Simulation summary

We ran r2SCAN meta-GGA on MgCu2SiTeSe3 (No. 8) and found that its mass per unit volume is 4.85 g/cm^3, its formation energy ΔEcp relative to the most competing phases is 49 meV per atom and its cohesive energy of the solid is 3.56 eV per atom.

When melilite-type distrontium magnesium disilicate is calculated with r2SCAN meta-GGA, the calculated band gap is 5.3 eV. In the lab, it shows an optical gap of 7.29 eV (powder, 10 K, host exciton peak in synchrotron VUV excitation spectrum).

When double perovskite tricalcium tellurate is calculated with HSE06 hybrid DFT, the calculated band gap is 5.5 eV.

When In2BiTe3 (No. 71) is calculated with r2SCAN+rVV10, the ωp,a is 3.81 eV, the plasma frequency ωp along b is 4.78 eV, the c-axis plasma energy ħω_p is 4.01 eV and the highest Drude plasma frequency along any direction is 4.78 eV.

When Ni2MnMg3 (No. 227) is calculated with r2SCAN meta-GGA, the mass per unit volume is 4.33 g/cm^3, the formation energy ΔEcp relative to the most competing phases is -11 meV per atom, the cohesive energy of the solid is 3.11 eV per atom and the total density of states (TDOS) at EF is 0.55 per eV per atom.

When Nb2SbO6F (No. 74) is calculated with r2SCAN meta-GGA, the cell volume per atom is 14 Å^3/atom.

When Mo2Cs3N5 (No. 80) is calculated with r2SCAN meta-GGA, the E_f is -0.6 eV per atom.

When GeO (P212121) is calculated with DD-r2SCANH with spin-orbit coupling, the calculated band gap is 2.0 eV.

When WZnN2 (No. 194) is calculated with r2SCAN meta-GGA, the lattice thermal conductivity along the most conductive direction at room temperature (BTE, r2SCAN) is 22.62 W m⁻¹ K⁻¹.

We ran HSE06 hybrid DFT on Ag2O3 (silver sesquioxide) (No. 43) and found that its E_f is 0.3 eV per atom. In experiments on Ag2O3 (Fdd2), the formation enthalpy is 33.9 kJ/mol (298 K).

When AlGeTe3 (No. 148) is calculated with r2SCAN+rVV10, the static relative permittivity is 14.

We ran r2SCAN+U on LiCrTiO4 (lithium chromium titanium oxide) (No. 95) and found that its largest local moment is 2.40 Bohr magnetons, its saturation magnetization is 0.00 T and its energy by which FM order is favored over the best competing order is -22 meV per magnetic atom.

When Zn4CaSe5 (No. 156) is calculated with HSE06 hybrid DFT (remark: without LO-TO splitting), the maximum zone-center phonon frequency (no LO-TO splitting) is 296 cm⁻¹.

When BaLi2GeTe4 (No. 121) is calculated with HSE06 hybrid DFT, the magnetic moment is 0.0 μB/atom.

When CdNaSbS3 (No. 15) is calculated with r2SCAN meta-GGA, the mass per unit volume is 4.15 g/cm^3, the formation energy ΔEcp relative to the most competing phases is 10 meV per atom and the cohesive energy of the solid is 3.06 eV per atom. When CdNaSbS3 (monoclinic) is measured, the density is 4.23 g/cm³ (X-ray density).

We ran r2SCAN meta-GGA on Cr2B3(170) surface (No. 63) and found that its vacuum work function is 4.9 eV.

When Hf3CeO8 (No. 2) is calculated with r2SCAN+rVV10, the modulus of rigidity (G) is 74 GPa and the Young's modulus is 190 GPa.

When rock-salt YN (Fm-3m) is calculated with r2SCAN meta-GGA, the minimum eigenvalue of the hole effective-mass tensor is 0.51 m0, the hole effective mass in the heaviest direction is 0.51 m0, the depth of the highest opposite-spin valence state below the valence band maximum is 0.00 eV, the energy separation between the highest and second-highest valence bands at the VBM k-point is 0.00 eV and the ratio of the r2SCAN band gap to the average electron effective mass is 2.61 eV/mₑ.

When HgMgTe2 (No. 122) (temperature: 300) is calculated with Boltzmann equation in r2SCAN+rVV10, the average lattice thermal conductivity at room temperature from the Boltzmann transport equation with r2SCAN is 0.69 W m⁻¹ K⁻¹, the worst-direction phonon thermal conductivity kph at room temperature (Boltzmann transport, r2SCAN) is 0.68 W m⁻¹ K⁻¹, the κph anisotropy ratio (max/min, 300 K, r2SCAN-BTE) is 1.06, the average frequency-normalised phonon linewidth at room temperature (Boltzmann transport, r2SCAN) is 4.98 % and the Wigner coherence term as a fraction of the total lattice thermal conductivity at room temperature (r2SCAN, Boltzmann transport) is 12.51 %.

When AlZnSr2 (No. 38) (spin-orbit: if heavy) is calculated with isotropic Eliashberg theory in r2SCAN, the isotropic Eliashberg Tc is 0.0 K.

We ran r2SCAN+rVV10 on kesterite ZnCu2GeTe4(112) surface and found that its specific surface energy is 0.5 J/m^2.

We ran r2SCAN meta-GGA on CuSc2S (No. 63) and found that its E_f is -1.2 eV per atom.

When VTiCrSe4 (No. 8) is calculated with r2SCAN meta-GGA, the mass per unit volume is 5.56 g/cm^3, the formation energy ΔEcp relative to the most competing phases is 26 meV per atom and the cohesive energy of the solid is 4.36 eV per atom.

When PtMg2Y (No. 63) is calculated with the Boltzmann equation for a metal (r2SCAN, scaled by Ziman's formula, with PBEsol's spin-orbit correction), the electrical resistivity due to phonon scattering at 77 K in the Ziman approximation, using r2SCAN with any correction for spin-orbit interaction is 6.72 micro-ohm cm.

We ran Boltzmann equation in PET-OMat, on a structure that the potential relaxed and DFT didn't on CrPO4 (chromium orthophosphate) (No. 63) (temperature: 600) and found that its fractional contribution of the wave-like channel to κph at T = 600 K from the BTE using a machine-learning potential (MLP) is 2.97 %, its Γ_4ph/Γ_total of heat-carrying modes (600 K, BTE, ML potential) is 6.3 %, its Λ at κ_cum/κL = 0.5 (MLP-based phonon BTE, 600 K) is 25.1 nm, its aa component of the lattice thermal conductivity tensor at 600 K (phonon Boltzmann equation, ML interatomic potential) is 14.34 W m⁻¹ K⁻¹, its phononic thermal conductivity κph parallel to the crystallographic b axis at 600 K from the BTE with a machine learning potential (MLP) is 10.95 W m⁻¹ K⁻¹ and its lattice thermal conductivity κL in the c direction at 600 K from the phonon BTE with a machine learning interatomic potential is 10.81 W m⁻¹ K⁻¹.

When FeRu2Si(211) surface (No. 225) is calculated with r2SCAN meta-GGA, the specific surface energy is 2.8 J/m^2.

When ZrCa4O6 (No. 167) is calculated with r2SCAN meta-GGA, the average sound velocity vm is 3.64 km/s, the longitudinal sound velocity along the fastest direction is 8.36 km/s, the minimum sound velocity over all directions is 2.44 km/s, the Zac (polycrystalline) is 24.2 MRayl and the amorphous limit of the lattice thermal conductivity at room temperature from the Cahill model is 1.08 W m⁻¹ K⁻¹.

We ran r2SCAN meta-GGA on the (010) surface of TlTaO4 (P2/c) and found that its specific surface energy is 0.6 J/m^2.

When clinopyroxene magnesium metagermanate (No. 15) is calculated with r2SCAN, at 300 K with vibrations, the equilibrium volume at room temperature (r2SCAN + phonons) is 11.01 Å^3/atom. In the lab, it shows a volume of 10.88 Å³/atom (293 K, diffraction).

When GaAgTeS (No. 9) is calculated with r2SCANh, the E_f is -0.5 eV per atom.

When BiNdTe (No. 129) is calculated with r2SCAN meta-GGA, the cell volume per atom is 32 Å^3/atom.

When Al3InAs4 (No. 215) is calculated with Meep, on r2SCAN with the gap of HSE06, the extinction ratio of the wire grid at 365 nm is 17.6 dB and the wire-grid transmission for the passed polarisation at 365 nm is 70 %.